Computed values

CdZn2Se2Te in P3m1; HSE; computed minimum direct energy gap: 0.741 eV; m_h* (harmonic average over directions): 0.287 m₀
HgIn4As4S in R3m; HSE; computed minimum direct energy gap: 0.319 eV; m_h* (harmonic average over directions): 0.069 m₀
h-BN, initialized in the P63/mmc phase; LDA; computed minimum direct energy gap: 4.414 eV; vs lab value: BN (hexagonal (layered), P63/mmc): smallest direct gap = 6.42 eV (film, 300 K, photocurrent excitation spectroscopy)
GaAl2P2Sb in Imm2, fixed GaAl2P2As cell; DD-RSH-CAM; computed minimum direct energy gap: 1.420 eV
Zn3Mg3Se5Te in P3m1; LDA; computed minimum direct energy gap: 0.386 eV
RbKAuAs in P2_1/m; DD-PBE0; computed minimum direct energy gap: 1.774 eV
ordered Ga0.75Al0.25As in R3m; PBE0; computed minimum direct energy gap: 2.123 eV; vs lab value: Ga0.75Al0.25As (alloy, F-43m): band gap = 1.81 eV (film, 300 K, direct, reflectivity)
La2PbSnO6 in R-3; HSE; computed minimum direct energy gap: 4.011 eV
Li2TaBiO6 in R3, biaxially strained by +1.5% in the (0001) plane, cell otherwise fixed; HSE; computed minimum direct energy gap: 3.121 eV
Rb2AuH5 in I4mm; LDA; computed minimum direct energy gap: 1.509 eV
ordered Mg0.75Zn0.25O in Cmmm, biaxially strained by +3.6% in the (001) plane, cell otherwise fixed; GGA-PBEsol; computed minimum direct energy gap: 2.848 eV
ordered Hg0.5Zn0.5Te in P-4m2, (001) in-plane biaxial strain of +1.5%; MS2; computed minimum direct energy gap: 0.245 eV
GaAl2As3 in I-4m2, fixed GaAl2P3 cell; HSE; computed minimum direct energy gap: 2.260 eV
ZrSn2Se6 in R-3; HSE06+D3(BJ) (remark: doubtful); computed minimum direct energy gap: 1.016 eV
ZrCuSiAs-type LaZnAsO in P4/nmm; DD-PBE0; computed minimum direct energy gap: 1.189 eV; vs lab value: band gap = 1.5 eV (tetragonal ZrCuSiAs-type, quoted from earlier work)
AlSnTe3 in P-31m, (0001) in-plane biaxial strain of +1%; RS-DDH; computed minimum direct energy gap: 1.134 eV